Calculated properties

1. CaRuPd2Ga4 (R-3m): r2SCAN meta-GGA calculated band gap 0.0 eV
2. Ac2 Ir1 Mn1 O8 (No. 2): HSE06 hybrid DFT calculated band gap 1.1 eV
3. C13H22O (No. 4): HSE06 hybrid DFT calculated band gap 5.3 eV
4. Co1 F6 Rb2 (No. 225): HSE06 hybrid DFT calculated band gap 4.0 eV
5. zircon ErVO4: HSE06 hybrid DFT (remark: 4f levels left out) calculated band gap 4.5 eV
6. Ba1 Gd2 Ni1 O5 (No. 71): HSE06 hybrid DFT calculated band gap 3.6 eV
7. Hf1 K1 Na1 S3 (No. 12): HSE06 hybrid DFT calculated band gap 3.2 eV
8. Li1 Nd3 S7 Si1 (No. 173): HSE06 hybrid DFT (remark: 4f levels left out) calculated band gap 2.8 eV
9. Ge3 O8 Sn1 (No. 71): GW (G0W0 from r²SCAN) calculated band gap 3.9 eV
10. Co1 Cu1 Pd2 (No. 166): r2SCAN meta-GGA calculated band gap 0.0 eV
11. alpha-Se2Br2: HSE06 hybrid DFT calculated band gap 2.2 eV
12. pyrite-type CuS2: HSE06 hybrid DFT calculated band gap 0.0 eV; vs experiment: band gap 0 eV (pyrite, a metal, no gap)
13. C11H10BrN3O (No. 2): HSE06 hybrid DFT calculated band gap 4.3 eV
14. Br9 Cs3 Ti2 (No. 36): HSE06 hybrid DFT calculated band gap 2.3 eV
15. Ag2 O4 S1 (No. 227): HSE06 hybrid DFT calculated band gap 2.8 eV; vs experiment: Ag2 O4 S1 (orthorhombic, Fddd): band gap 3.86 eV (powder, 300 K, UV-vis-NIR diffuse reflectance)
16. Fe1 La2 Ra1 S5 (No. 140): HSE06 hybrid DFT calculated band gap 1.4 eV
17. Pb1 S4 Tm2 (No. 62): HSE06 hybrid DFT (remark: 4f levels left out) calculated band gap 3.1 eV
18. Ag2HgSnF8 (P2/m): HSE06 hybrid DFT calculated band gap 2.6 eV
19. Ca3Rh2Pt2Ge4 (Immm): r2SCAN meta-GGA calculated band gap 0.0 eV
20. As1 Mn1 O2 (No. 2): HSE06 hybrid DFT calculated band gap 0.0 eV
21. Ac1 Cr1 O3 (No. 221): HSE06 hybrid DFT calculated band gap 4.4 eV
22. Cl6 Fr2 Pd1 (No. 225): HSE06 hybrid DFT calculated band gap 2.6 eV
23. Ru1 Ti5 (No. 123): r2SCAN meta-GGA calculated band gap 0.0 eV
24. Ce4IrBr5 (C2/m): r²SCAN+U calculated band gap 0.0 eV
25. C8H24Cl4N2Pd (No. 136): r²SCAN+rVV10 calculated band gap 2.1 eV
26. Cu1 Ga1 Te4 Zn2 (No. 121): HSE06 hybrid DFT calculated band gap 1.8 eV
27. Br4 Fe1 Rb2 (No. 2): r²SCAN+U+rVV10 calculated band gap 2.9 eV
28. cotunnite-type SrH2: HSE06 hybrid DFT calculated band gap 4.2 eV
29. H1 Ni2 Sc1 Si1 (No. 63): HSE06 hybrid DFT calculated band gap 0.0 eV
30. Cl6 Li1 Rb2 Y1 (No. 225): HSE06 hybrid DFT calculated band gap 6.3 eV
31. Fe2 Si1 Ta1 (No. 63): r2SCAN meta-GGA calculated band gap 0.0 eV
32. Al1 Cr1 In2 O6 (No. 146): HSE06 hybrid DFT calculated band gap 3.5 eV